Calculated properties

Within the learned potential PET-MAD, at its own relaxed structure and not DFT's, TiAgZnSn2 [Pmma, no. 51] is found to have a MLIP-relaxed volume of 20.34 Å³/atom, a MLIP formation energy (MLIP-relaxed structures) of -0.031 eV per atom and a ML-potential decomposition energy (negative if stable, all structures relaxed with the same potential) of 149 meV atom⁻¹.
Within r2SCAN, Lu2MoO6 [C2/c] is found to have a crystal density of 8.21 g/cm^3 and a cohesion energy of 6.65 eV per atom.
BaAu2S2 [I41/amd, no. 141] was studied in r2SCAN, where its bulk modulus B_0 equals 39 GPa.
Within r2SCAN+rVV10, LaGeNbSe5 [P-1, no. 2] is found to have a volume per atom of 25.8 Å³/atom.
pyrochlore Mn2Sc2O7 was studied in HSE06, where its computed minimum vertical gap between the valence and conduction bands equals 3.03 eV, its crystal density equals 4.75 g/cm^3 and its energy above the lowest-energy combination of other phases equals -28 meV atom⁻¹.
RuB3 [Pmm2, no. 25] was studied in r2SCAN, where its formation energy equals -0.17 eV per atom.
Within r2SCAN+rVV10, WMo2O7 [Pc] (remark: the magnetic order is undecided) is found to have a max. atomic moment of 0.28 μ_B, a J_s of 0.01 T, an absolute value of the spin polarization at E_F of 15 % and an energy of the lowest non-ferromagnetic order relative to the ferromagnetic state of 1 meV per magnetic atom.
Within r2SCAN, NiIn4C2 [P-3, no. 147] is found to have a volume per atom of 19.4 Å³/atom.
Zr2OSe3 [P-3m1, no. 164] was studied in r2SCAN+rVV10, where its volume per atom equals 21.7 Å³/atom.
Within PBEsol+DMFT at 600 K, GdRuO3 [Pnma] (double counting: following, bands: pbesol, kelvin: 600) is found to have a DMFT fractional weight of one magnetic ion species in the states at the poorer gap edge of 0.00 %.
Within r2SCAN, YIn3O6 [P6/mmm, no. 191] is found to have a volume per atom of 13.6 Å³/atom.
The (10-1) surface of Bi6RuO12 [P-1, no. 2] was studied in r2SCAN, where its workfunction equals 4.53 eV.
Within r2SCAN, ScMgMn2Ge2 [P4mm] is found to have a volume per atom of 17.3 Å³/atom.
Within G0W0 from HSE06 with spin-orbit coupling, SrCdInBi2 [R-3m] (start: HSE06) is found to have a classification margin from one-shot GW of 0.37 eV, a signed inversion gap at the G0W0 level (negative when bands are inverted) of -0.60 eV and a persistent inversion energy in the single-shot GW approximation of -0.37 eV.
Within r2SCAN+U, Fe4Sc2O9 [R-3c, no. 167] is found to have a formation energy of -2.40 eV per atom.
MnCrVS3 [P6322, no. 182] was studied in r2SCAN+rVV10, where its formation energy equals -1.09 eV per atom.
Within r2SCAN, the (111) surface of B2 TiRe is found to have a surface energy σ of 3.07 J/m2.
ScIn3O3 [P-3m1, no. 164] was studied in r2SCAN, where its magnetic moment equals 0.00 Bohr magnetons per atom.
Ti3AlP4 [P-6m2, no. 187] was studied in r2SCAN+rVV10, where its formation energy equals -1.11 eV per atom.
As measured, FePO4 (Pnma) has an ordered moment of 4.15 μB (for Fe, at 2 K, by neutron diffraction, on a powder). Within r2SCAN+U, ferric phosphate [C2221, no. 20] is found to have a max. atomic moment of 3.85 μ_B, a J_s of 0.00 T and an energy of the lowest non-ferromagnetic order relative to the ferromagnetic state of -16 meV per magnetic atom.
Ca2YP [P4/nmm, no. 129] was studied in r2SCAN, where its formation energy equals -0.90 eV per atom.
BaRh2Ge2As4 [P-3m1, no. 164] was studied in r2SCAN, where its computed VBM–CBM gap equals 0.00 eV.
Within r2SCAN, LiMg2CoFeS5 [P1, no. 1] is found to have a crystal density of 2.66 g/cm^3, an energy above the lowest-energy combination of other phases of 60 meV atom⁻¹ and a cohesion energy of 4.01 eV per atom.
Within r2SCAN, α-manganese orthogermanate is found to have a maximal altermagnetic spin-splitting energy of 0.13 eV, an avg. altermagnetic splitting ΔE_avg of 0.016 eV and an energy of the lowest non-altermagnetic order relative to the lowest altermagnetic order of 2.2 meV per magnetic atom.
Within r2SCAN, Ni3Sn4 [C2/m] is found to have a magnetic moment of 0.00 Bohr magnetons per atom.
Within r2SCAN, the (113) surface of CuGaSe2 [P-4m2] is found to have a surface energy σ of 0.48 J/m2.
As measured, Ca3N2 (Ia-3) has a density of 2.63 g/cm³ (given as specific gravity). calcium nitride [P63/mmc, no. 194] was studied in r2SCAN, where its crystal density equals 2.60 g/cm^3, its energy above the lowest-energy combination of other phases equals 86 meV atom⁻¹ and its cohesion energy equals 4.03 eV per atom.
Within r2SCAN+U, Li3NiMnGaMo2O8 [C222, no. 21] (remark: the magnetic order is undecided) is found to have a magnetic moment of 0.00 Bohr magnetons per atom.
When Cr3BO6 (Pnma) is measured, the volume is 9.14 Å³/atom (diffraction). Cr3BO6 [Pnma] was studied in r2SCAN+U, where its volume per atom equals 9.2 Å³/atom.
Within r2SCAN+rVV10, TiSiOF6 [R3m, no. 160] is found to have a volume per atom of 14.2 Å³/atom.
NiAl2GeO6 [R3, no. 146] was studied in r2SCAN+U, where its volume per atom equals 9.0 Å³/atom.
BaZn4O5 [Pca21] was studied in r2SCAN, where its formation energy equals -1.85 eV per atom.